Computed values

crystal, symmetry, system, expt., theory, remark, computed electronic band gap [eV]
EuCuOSe, P4/nmm, "(100) surface, 3.9 Å film", -, PBEsol+SOC, -, 0.00
Sc2ZrN3, No. 71, -, -, HSE06 hybrid DFT, -, 0.00
Ni2AuZn, No. 119, -, -, HSE06 hybrid DFT, -, 0.00
Rh8Ni, I4/mmm, "(110) surface, 5.6 Å film", -, HSE03, -, 0.00
TiW2CrN2, No. 99, "(110) facet, t_film = 8.4 Å", -, r2SCAN meta-GGA, -, 0.00
ordered Mg0.4Cd0.6S0.2Se0.8, No. 160, -, -, TASK, -, 2.62
ZrPtGe, No. 62, -, -, v2-sregTM, -, 0.00
Se8TeO3, No. 5, -, -, M06-2X, -, 3.50
RbCaCl3, I4/mcm, "(100) surface, 7.4 Å film", -, HSE06 hybrid DFT, -, 6.21
AgCu9, No. 12, -, -, HISS, -, 0.00
Li2CdGeS4, No. 31, -, "band gap 3.05 eV (powder, diffuse reflectance)", HSE06 hybrid DFT, -, 3.47
ordered Ga0.4Al0.5In0.1P0.4Sb0.6, No. 8, -, -, evGW0@r²SCAN, -, 0.85
ZrAuGa, No. 187, "(11-20) facet, t_film = 4.3 Å", -, HISS, -, 0.00
Ca2MgAsSb, Cmc21, -, -, HSE06 hybrid DFT, -, 1.67
TaNi2Al, Fm-3m, "(110) surface, 8.4 Å film", "bulk TaNi2Al (Heusler, Fm-3m): band gap 0 eV (a metal, no gap)", HSE06 hybrid DFT, -, 0.00
La4N2O3, No. 12, "(010) facet, t_film = 3.7 Å", -, HSE12, -, 2.40
TiTaB3, No. 63, "(001) facet, t_film = 6.1 Å", -, HSE06 hybrid DFT, -, 0.00
BaIn2Te4, No. 97, "(100) facet, t_film = 4.2 Å", -, HISS, -, 2.73
antiperovskite Mn4N, No. 221, -, -, DFT (PBEsol), doubtful, 0.00
Ag4CuIn, No. 156, -, -, HSE12, -, 0.00
Fe2Ir4Pt3, No. 12, -, -, TM, not the ground state, 0.00
ordered HgS0.5Se0.5, No. 122, "(110) facet, t_film = 12.7 Å", -, r²SCAN+rVV10, -, 0.60
Ta2Co3Ni3Al4, No. 139, -, -, HSE06 hybrid DFT, -, 0.00
KBiSSe, No. 160, "(11-20) facet, t_film = 8.3 Å", -, DFT-LDA, -, 1.85
Cd2ZnSe3, No. 36, "(110) facet, t_film = 8.2 Å", "bulk Cd2ZnSe3 (alloy, P63mc): band gap 1.99 eV (295 K, photoluminescence)", HSE12, -, 2.92
Co2Pt2Ni3, No. 12, -, -, HSE06 hybrid DFT, -, 0.00
WRu2Si, -, "(110) slab, thickness: approx. 8 Å, indexing: ordered cell, substitution: Co for outermost Ru", -, HISS, -, 0.00
MoNCl3, No. 2, -, -, r2SCAN meta-GGA, -, 1.87
TiAg2Cu3Al4, No. 8, -, -, WC, -, 0.00
ordered AlP0.5As0.5, No. 11, -, -, r²SCAN+D4, -, 0.60
SrCu2As2, No. 129, -, "SrCu2As2 (I4/mmm): band gap 0 eV (a metal, no gap)", HSE12s, -, 0.00
ZrTaW2C4, No. 11, "(010) facet, t_film = 6.2 Å", -, r²SCAN+D3(BJ)+SOC, -, 0.00